BaSrTiSnO₆ in Pmmm; LDA; lattice parameter along the a axis: 3.994 angstrom; unit cell dimension b: 5.620 angstrom; c lattice constant: 5.644 angstrom; density: 6.390 g/cc; mean nearest-neighbour distance: 2.129 angstrom; distance from strontium to the closest atom in its first coordination shell: 2.796 angstrom
BaNiS₂ in P4/nmm; PBEsol; lattice parameter along the a axis: 4.345 angstrom; c lattice constant: 8.778 angstrom; density: 5.214 g/cc; mean nearest-neighbour distance: 2.482 angstrom [measured: a = 4.43, c = 8.893 Å (tetragonal, single crystal), density = 4.94 g/cm³ (tetragonal, single crystal, directly measured density)]
MgZnO₂ in Pm; PBEsol; lattice parameter along the a axis: 5.630 angstrom; unit cell dimension b: 3.265 angstrom; c lattice constant: 10.30 angstrom; density: 4.270 g/cc; mean nearest-neighbour distance: 1.968 angstrom; lattice parameter β (conventional cell): 90.02 °
alpha-sodium disulfide, under 0.5 GPa pressure; PBE; lattice parameter along the a axis: 7.625 angstrom; c lattice constant: 5.351 angstrom; density: 2.035 g/cc; mean nearest-neighbour distance: 2.514 angstrom; distance from sulfur to the closest atom in its first coordination shell: 2.134 angstrom; longest S–X distance (X = first-shell neighbor): 2.153 angstrom [measured: NaS (α, Na2O2 type, P-62m) at ambient pressure: density = 2.01 g/cm³; NaS (P-62m) at ambient pressure: a = 7.629, c = 5.394 Å (X-ray rotation and powder photographs)]
Ga₃PAs₂ in Cm, [010] axis strained uniaxially by -1%; PBE; lattice parameter along the a axis: 6.954 angstrom; unit cell dimension b: 11.89 angstrom; c lattice constant: 6.955 angstrom; density: 4.782 g/cc; mean nearest-neighbour distance: 2.423 angstrom; distance from arsenic to the closest atom in its first coordination shell: 2.453 angstrom
In₃AlO₆ in R32; PBEsol; lattice parameter along the a axis: 5.337 angstrom; c lattice constant: 28.31 angstrom; density: 6.667 g/cc; mean nearest-neighbour distance: 2.013 angstrom
LiCaGaAs₂ in P3m1, (0001) plane strained biaxially by -2.4%; PBEsol; lattice parameter along the a axis: 4.058 angstrom; c lattice constant: 7.042 angstrom; density: 4.408 g/cc; mean nearest-neighbour distance: 2.540 angstrom; distance from calcium to the closest atom in its first coordination shell: 2.844 angstrom; longest Ca–X distance (X = first-shell neighbor): 3.337 angstrom
Zn2SeTe in R3m; PBEsol; lattice parameter along the a axis: 4.145 angstrom; c lattice constant: 20.29 angstrom; density: 5.568 g/cc; mean nearest-neighbour distance: 2.490 angstrom
In2S3 in R-3c, +0.8% biaxial strain in the (0001) plane; PBE; lattice parameter along the a axis: 6.716 angstrom; c lattice constant: 17.76 angstrom; density: 4.680 g/cc; mean nearest-neighbour distance: 2.603 angstrom; distance from sulfur to the closest atom in its first coordination shell: 2.603 angstrom; longest S–X distance (X = first-shell neighbor): 2.742 angstrom [measured: unstrained In2S3 (I41/amd): density = 4.63 g/cm³; unstrained In2S3 (R-3c): a = 6.561, c = 17.57 Å (diffraction)]
MoN in P63/mmc, +2% biaxial strain in the (0001) plane; PBE; lattice parameter along the a axis: 2.912 angstrom; c lattice constant: 11.28 angstrom; density: 8.819 g/cc; mean nearest-neighbour distance: 2.180 angstrom; distance from molybdenum to the closest atom in its first coordination shell: 2.165 angstrom; longest Mo–X distance (X = first-shell neighbor): 2.223 angstrom [measured: unstrained MoN (phase not stated): density = 9180 kg/m³]
vanadium(III) oxychloride in Pmmn, (001) plane strained biaxially by +0.75%; r²SCAN+D3(BJ); lattice parameter along the a axis: 3.345 angstrom; unit cell dimension b: 3.768 angstrom; c lattice constant: 7.829 angstrom; density: 3.446 g/cc; mean nearest-neighbour distance: 2.101 angstrom; distance from vanadium to the closest atom in its first coordination shell: 1.965 angstrom [measured: VOCl (Pmmn): a = 3.295 Å (powder X-ray Rietveld refinement, on the paper's own axes); unstrained VOCl (FeOCl type, Pmmn): density = 3.44 g/cm³ (298 K, pycnometer)]
Cs₂MnS₂ in Ibam; LDA; lattice parameter along the a axis: 7.079 angstrom; unit cell dimension b: 13.53 angstrom; c lattice constant: 6.273 angstrom; density: 4.255 g/cc; mean nearest-neighbour distance: 2.796 angstrom [measured: a = 7.589, b = 13.781, c = 6.414 Å (diffraction, on the paper's own axes)]